{"compound": "LiRaFeF6", "space_group": "P312", "system": "(11-20) surface, 5.3 Å film", "method": "DFT-PBEsol", "electron affinity χ [eV]": 4.89}
{"compound": "Hf3ZrO8", "space_group": "Pm", "system": "neutral antisite Zr on the Hf sublattice (Zr_Hf) (site 3 of 3), pure-element reservoirs, 48-atom supercell", "method": "DFT (LDA)", "remark": "doubtful: it includes the strain energy of another functional's geometry", "E_form [eV]": 0.23}
{"compound": "GaAlS3", "space_group": "Pnma", "method": "DFT-PBEsol", "me* [mₑ]": 0.52}
{"compound": "SnGeN2", "space_group": "Ima2", "method": "DFT (r2SCAN)", "calculated widest DOS gap near the Fermi level EF [eV]": 0.852, "calculated HOMO-LUMO energy gap ΔEHL [eV]": 0.852}
{"compound": "InGaZnO4", "space_group": "R3m", "system": "Re incorporated on the Ga sublattice (Re_Ga), substitution level 1/4", "method": "r2SCAN+D3(BJ)-ATM", "remark": "doubtful: differences from other cells or methods may come from unequal k-meshes, smearings or other settings", "maximum atom-resolved spin moment [μ_B]": 2.011}
{"compound": "Ag3Pd2Sn", "space_group": "C2", "method": "hybrid DFT (HSE06)", "calculated bandgap energy [eV]": 0.00}
{"compound": "CaP4(010) surface", "space_group": "P21/c", "system": "5.2 Å thick film", "method": "HISS", "calculated Eg^dir [eV]": 1.246}
{"compound": "MgCdTe2", "space_group": "P1", "system": "Hg incorporated on the Cd sublattice (Hg_Cd) (site 1 of 2), substitution level 1/8", "method": "r2SCAN+D3(BJ)", "remark": "doubtful: it includes the strain energy of another functional's geometry", "ΔE_sub [eV]": 0.76}
{"compound": "MnCo3", "space_group": "R-3m", "method": "MEAM (force field)", "compression modulus [GPa]": 189}
{"compound": "Y4Cu3AgSe8", "space_group": "P3m1", "method": "MACE-MPA-0 (machine-learned potential)", "compression modulus [GPa]": 59}
{"compound": "NiIn6Bi2", "space_group": "P-62m", "system": "(10-10) surface, 20.6 Å film", "method": "r2SCAN+rVV10", "remark": "doubtful", "electronic DOS in a window of about ±0.2 eV centered on the Fermi energy [states/eV per atom]": 0.420}
{"compound": "Pd2In(110) surface", "space_group": "C2/m", "system": "14.7 Å thick film", "method": "hybrid DFT (HSE06)", "calculated bandgap energy [eV]": 0.00}
{"compound": "AgCrO3F", "space_group": "C2/m", "system": "2D sheet, layer count 1", "method": "HSEsol", "electron affinity χ [eV]": 4.99}
{"compound": "Li6UO6", "space_group": "R-3m", "method": "DFT (r2SCAN)", "calculated Eg^dir [eV]": 2.394}
{"compound": "CaCu3Sn4O12", "space_group": "Im-3", "method": "r2SCAN+D3(BJ)", "maximum atom-resolved spin moment [μ_B]": 0.676}
{"compound": "Sr2GaAl7", "space_group": "P-4m2", "system": "neutral antisite Al on the Ga sublattice (Al_Ga), 40 atoms per supercell", "method": "DFT-PBEsol", "electronic DOS in a window of about ±0.4 eV centered on the Fermi energy [states/eV per atom]": 0.278}
{"compound": "NbFeB4", "space_group": "P6/mmm", "system": "neutral Fe vacancy (V_Fe), pure-element reservoirs, 24-atom supercell", "method": "r2SCAN+rVV10", "E_form [eV]": -0.58}
{"compound": "KOsOBr4", "space_group": "C2/m", "system": "sheet, 1 layer", "method": "r2SCAN+D3(BJ)", "remark": "doubtful", "electronic DOS in a window of about ±0.2 eV centered on the Fermi energy [states/eV per atom]": 0.820, "maximum atom-resolved spin moment [μ_B]": 0.000, "spin polarisation near the Fermi level [%]": -43.50}
{"compound": "MgZrSb", "space_group": "I4/mmm", "method": "DFT (r2SCAN)", "cell parameter a [Å]": 4.364, "c [Å]": 14.81, "volumetric mass density [g/cm^3]": 5.588, "mean nearest-neighbour distance [Å]": 2.945, "shortest interatomic distance d_min [Å]": 2.891}
{"compound": "MgCdTeSe", "space_group": "Cc", "method": "hybrid DFT (HSE06)", "volumetric mass density [g/cm^3]": 4.614, "mean nearest-neighbour distance [Å]": 2.660, "cell parameter a [Å]": 8.876, "length of lattice vector b [Å]": 8.874, "c [Å]": 7.675, "conventional-cell β [deg]": 125.2}
{"compound": "Ta2Nb2C3", "space_group": "R-3m", "method": "hybrid DFT (HSE06)", "electronic DOS in a window of about ±0.2 eV centered on the Fermi energy [states/eV per atom]": 0.170}
{"compound": "VTe4(100) surface", "space_group": "P4/mcc", "system": "12.7 Å thick film", "method": "HISS+SOC", "calculated bandgap energy [eV]": 0.00}
{"compound": "ZrIrSi", "space_group": "Pnma", "system": "(100) surface, 9.8 Å film", "method": "vdW-DF2", "work function φ [eV]": 4.62}
{"compound": "ScIn2AlN4(100) surface", "space_group": "I-4", "system": "4.8 Å thick film", "method": "DFT (r2SCAN)", "valence band maximum below the vacuum level [eV]": 4.40}
{"compound": "delta-AuSn", "space_group": "P63/mmc", "method": "DFT-PBEsol", "volume per atom [Å^3/atom]": 22.6, "lab value": "volume = 22.35 Å³/atom (diffraction)"}
{"compound": "Co2Pt", "system": "(110) slab, approximately 7 Å thick, {100} in cubic notation, with rhodium replacing the outermost cobalt", "method": "PBEsol+SOC", "total magnetic moment per atom [μB per atom]": 0.84}
{"compound": "Ba3Sr(100) surface", "space_group": "C2/m", "system": "12.2 Å thick film", "method": "DFT (r2SCAN)", "E_surf [J m⁻²]": 0.32}
{"compound": "BaGaSnH", "space_group": "P3m1", "system": "(11-20) surface, 4.5 Å film", "method": "DFT (r2SCAN)", "valence band maximum below the vacuum level [eV]": 3.78}
{"compound": "TiTaPtAl3", "space_group": "Amm2", "method": "HISS", "electronic DOS in a window of about ±0.2 eV centered on the Fermi energy [states/eV per atom]": 0.254}
{"compound": "CoNiCu3(110) surface", "space_group": "I4mm", "system": "5.3 Å thick film", "method": "DFT (r2SCAN)", "work function φ [eV]": 4.65}
{"compound": "Pd7ZnAs2Te2", "space_group": "I4/mmm", "system": "neutral antisite Te on the As sublattice (Te_As), pure-element reservoirs, 24-atom supercell", "method": "PET-OMat-S (machine-learned potential)", "E_form [eV]": 0.06}
{"compound": "LaRuSn", "system": "(001) slab, ≈10-Å-thick layer, indices in the ordered crystal's lattice basis", "method": "DFT (r2SCAN)", "electronic DOS in a window of about ±0.2 eV centered on the Fermi energy [states/eV per atom]": 0.387}